Computed values

According to GLLB-SC, GaAl3P2As2 (Pmm2) has a calculated energy gap of 2.5 eV.
According to HSE06, monoclinic ordered CdS0.25Se0.75 (Pm, monoclinic) ((001) biaxial strain, ε = +0.8%) has a calculated energy gap of 1.6 eV.
According to TPSSh, orthorhombic ordered CaTe0.2Se0.8 (Immm, orthorhombic) (0.5 GPa) has a calculated energy gap of 2.4 eV.
At the DD-r²SCANH level, tetragonal KNaOsO4 (I-4, tetragonal) shows a calculated energy gap of 4.8 eV.
At the r²SCAN+SOC level, tetragonal ordered ZnS0.75Se0.25 (I4/mmm, tetragonal) shows a calculated energy gap of 0.0 eV.
According to MVS, trigonal SrInP (P3m1, trigonal) has a calculated energy gap of 0.9 eV.
According to HSE06+D3, CaClAt (P4/nmm) has a calculated energy gap of 3.9 eV.
According to HISS+SOC, tetragonal BaAcGaO4 (I4mm, tetragonal) has a calculated energy gap of 5.0 eV.
According to HISS, PbAl4Sb4S (R3m) has a calculated energy gap of 1.2 eV.
At the LDA level, orthorhombic Sc4As3Se (Cmmm, orthorhombic) shows a calculated energy gap of 0.0 eV.
According to vdW-DF3-opt2, BaSrZn2Ge2 (P-3m1) has a calculated energy gap of 0.0 eV.
At the PBEsol+DMFT level, CuAl2-type FeZr2 shows a calculated energy gap of 0.0 eV. As measured, FeZr2 (I4/mcm) has a band gap of 0 eV (a metal, no gap).